Computed values

## Ca₂AlNbO₆ [No. 14]
an independent-particle absorption spectrum (r²SCAN, shifted to HSE06's gap) results
calculated absorption onset relative to the band gap: 0.18 eV
birefringence at 589 nm: 0.012
refractive index n (λ = 589 nm): 2.08

## SrCu2Sb2 [P4/nmm]
r2SCAN results
ratio of the second-largest to the largest principal plasma energy: 1
solar-weighted absorptance of a planar surface: 49 %
T_vis (daylight, 200 nm thick film): 0.00 %
−Re(ε)/Im(ε) at a wavelength of 555 nm: 0.00
optical reflectivity at a wavelength of 555 nm: 40 %
555 nm reflectivity contrast between light polarizations: 15 points

## BaSn₃O₄ [No. 190]
r2SCAN results
bulk modulus: 40 GPa

## SbAsSe₃ [No. 62]
HSE06 results
valence band complexity factor N_v*K* from HSE06: 3.1
hole mass m_h along the lowest-mass direction with the HSE06 hybrid functional: 0.39 m0
HSE06-calculated hole mass m_h along the highest-mass direction: 0.57 m0
minimum vertical separation between the two highest valence bands near the VBM (HSE06): 0.00 eV
assured N_v*K* for holes (HSE06): 1.8
assured DOS mass m_d* for holes from HSE06: 0.70 m0

## Ca7Ge3N2 [C2/m]
r2SCAN results
mass density: 3.26 g cm⁻³
E_compound − E_competing phases: -12 meV per atom
cohesive energy of the solid: 3.84 eV per atom
Fermi-level density of states: 0.24 per eV per atom

## Mg(N₃)₂ (magnesium azide) [No. 70]
an independent-particle absorption spectrum (r²SCAN, shifted to HSE06's gap) results
calculated absorption onset relative to the band gap: 0.11 eV
birefringence at 589 nm: 0.634
refractive index n (λ = 589 nm): 1.63

## SnSiC2 [Pna21]
r²SCAN+rVV10 results
mass density: 5.54 g cm⁻³
E_compound − E_competing phases: 379 meV per atom
cohesive energy of the solid: 5.71 eV per atom

## Pb₆WO₆(BO₃)₂ [No. 63]
r²SCAN+rVV10 results
mass density: 8.05 g cm⁻³
E_compound − E_competing phases: 2 meV per atom
cohesive energy of the solid: 5.38 eV per atom
observed: density 7.935 g/cm³ (calculated from X-ray cell, X-ray diffraction)

## Li2SnN2 [P-3m1]
ensemble Monte Carlo (on r²SCAN's valleys corrected by HSE06) results
drop in electron drift velocity from its peak to its value at twice the peak field: 30 %
maximum of the electron velocity–field curve: 2.45 10⁷ cm/s
field E at which electron v_d reaches 90% of v_max: 190 kV/cm
electron mobility parallel to the electric field (Monte Carlo): 600 cm²/(V s)
electric field at peak electron drift velocity: 280 kV/cm
mean electron energy ⟨E⟩ (F = 100 kV/cm): 0.074 eV

## CaRh2 [Fd-3m]
PBEsol results
calculated bandgap: 0.00 eV
observed: band gap 0 eV (a metal, no gap)

## NpPd7 [Fm-3m]
r2SCAN results
ΔH_f: -0.41 eV per atom

## Ag2BeGeSe4 [I-4]
r²SCAN+rVV10 results
ΔH_f: -0.40 eV per atom

## FeCo₅Ga₂ [No. 166]
r2SCAN results
maximum on-site magnetic moment: 3.04 Bohr magnetons
volume magnetization μ_0M: 1.37 T
unsigned degree of spin polarisation at E_F: 14 %
energetic preference for ferromagnetism over the lowest-lying alternative ordering: 111 meV per magnetic atom

## Sc5Rh [C2/m]
PBEsol results
modulus of rigidity: 36 GPa
E: 93 GPa

## CdZnSi₂P₄ [No. 82]
r2SCAN results
cell volume per atom: 20.1 Å3/atom

## PbSb2O6-type calcium metaantimonate
r²SCANh results
cell volume per atom: 13.3 Å3/atom
observed: volume 13.27 Å³/atom (294 K, diffraction)

## MnSn₄ [No. 139], spin polarization neglected
r²SCAN+rVV10 results
ΔH_f: 0.21 eV per atom

## In₄Sb₂S₉ [No. 165]
strained cells' levels (r²SCAN, without spin-orbit coupling) results
valence-band deformation potential: 3.0 eV

## MnFe₂Co₃ [No. 123], (111) slab
r2SCAN results
work function φ: 4.37 eV

## NiSnF₄ [No. 2], (001) slab
r²SCAN+U results
γ_surf: 0.17 J/m^2

## BaHgIn [No. 44]
r²SCAN+rVV10 results
mass density: 8.00 g cm⁻³
E_compound − E_competing phases: -7 meV per atom
cohesive energy of the solid: 2.50 eV per atom
Fermi-level density of states: 0.44 per eV per atom

## Mg₃WN₄ [No. 31]
Boltzmann equation in r²SCAN results
off-diagonal share of the lattice thermal conductivity at 300 K from r2SCAN Boltzmann transport: 1.00 %
lattice thermal conductivity anisotropy ratio κ_max/κ_min at 300 K (BTE, r2SCAN): 1.32
smallest eigenvalue of the κ_L tensor at 300 K (r2SCAN-BTE): 31.68 W/mK
mean phonon Γ/ω at 300 K (r2SCAN BTE): 0.70 %
BTE-calculated mean phonon thermal conductivity κ_ph at 300 K using the r²SCAN functional: 37.40 W/mK

## TiP-type zirconium monoarsenide, (101̄2) slab
r2SCAN results
work function φ: 3.32 eV

## Sc₃CuO [No. 63]
r2SCAN results
bulk modulus: 107 GPa